| formula | symmetry | system | functional | remark | result | measured |
|---|---|---|---|---|---|---|
| C$_2$N$_2$Se | Cmce, No. 64 | at a pressure of 6 GPa | DFT-LDA | - | volume 14.7 Å³/atom | C2N2Se (Pbca) at ambient pressure: volume = 18.94 Å³/atom (200 K, diffraction) |
| C$_{18}$H$_{10}$F$_3$NO$_6$S$_4$ | P$\bar{1}$, No. 2 | - | PET-OMat-S+D3(BJ) (machine-learned potential) | without LO-TO splitting | highest phonon wavenumber at q = 0 (without LO–TO splitting) 3136 cm⁻¹ | - |
| Rb$_3$RhH$_6$ | Fm$\bar{3}$m, No. 225 | - | PET-MAD-S 1.6 (machine-learned potential) | - | G$_{VRH}$ 18.39 GPa; modulus of elasticity (Hill average) 44.80 GPa; C11 64.99 GPa; C12 7.23 GPa; C44 13.48 GPa; Poisson's ratio (Voigt–Reuss–Hill average) 0.218 | - |
| ZnMn$_2$CrO$_6$ | R3, No. 146 | +0.75% biaxial strain parallel to (0001) | DFT (PBEsol) | - | volume 9.6 Å³/atom | - |
| CsRb$_2$MnO$_4$ | I$\bar{4}$2m, No. 121 | at a pressure of 1.5 GPa | PBEsol+SOC | - | magnetization M 0.25 μB per atom | - |
| Mg2CoCuO6 | R3 | - | optPBE-vdW | - | magnetization M 0.15 μB per atom | - |
| PAt$_3$ | R$\bar{3}$, No. 148 | +0.75% biaxial strain parallel to (0001) | HSE06+D3(BJ) | - | theoretical E$_g$^dir 2.196 eV; hole effective mass (harmonic mean over directions) 0.935 mₑ | - |
| USn | R$\bar{3}$m, No. 166 | - | OFR2 | - | density of states within about 0.2 eV of the Fermi energy 1.689 states/eV per atom; average v$_F$ 2.749 10⁵ m/s; spin polarization around the Fermi energy 61.66 %; maximum site-projected spin moment 1.997 μB; structural energy difference relative to the P4/mmm form -11.73 meV per atom | - |